Simulation summary

Sb4SSeTe4 [Cm] / r2SCAN+D3(BJ) / formation energy per atom: -0.16 eV atom⁻¹
Fr2AsOF5 [I4mm, tetragonal], uniaxial [110] strain of -1.6% / HSE06 hybrid DFT / m_e*: 0.56 m0
VNi4Si3 [Cmm2, orthorhombic] / r2SCAN meta-GGA / cell volume per atom: 11.3 Å3/atom
InS [Pnnm], +4.5% shear strain between [010] and [001] / mBEEF / theoretical band gap: 1.83 eV; vs experimental value: unstrained InS (orthorhombic, Pnnm): band gap 2.07 eV (4.2 K)
ZnHg4SeTe4 [Cm, monoclinic] / r2SCAN meta-GGA / formation energy per atom: -0.28 eV atom⁻¹
Al5N3PAs [C2221, orthorhombic] / HSE06 hybrid DFT / theoretical band gap: 0.87 eV
B1 lead telluride, strained +2.4% in shear between [110] and [001] / DFT-LDA / E(ε) − E(0): 0.927 meV per atom / shear stress: 0.384 GPa
D022 niobium trialuminide [I4/mmm, tetragonal] / DFT-LDA (remark: doubtful: it includes the strain energy of another functional's geometry) / total-energy difference E − E_Pm-3m: -163.5 meV per atom
CuAg2F4 [Cmce, orthorhombic], +1% biaxial (001) strain at constant perpendicular cell length / RS-DDH / net magnetization: 0.14 Bohr magnetons per atom
Bi2Sc6SbS3 [C2/m, monoclinic], with the lattice vectors of Sc6Bi2SbSe3 / r2SCAN+SOC / theoretical band gap: 0.00 eV
Al5Co4Ru [Cmmm, orthorhombic], -1.6% (001) biaxial strain / DFT-LDA / density of states within about 0.2 eV of the Fermi energy: 0.336 states/eV per atom
InGaS3 [P61] / B1WC / theoretical direct gap E_g,dir: 3.168 eV; vs experimental value: band gap 2.73 eV (imaging spectroscopic ellipsometry)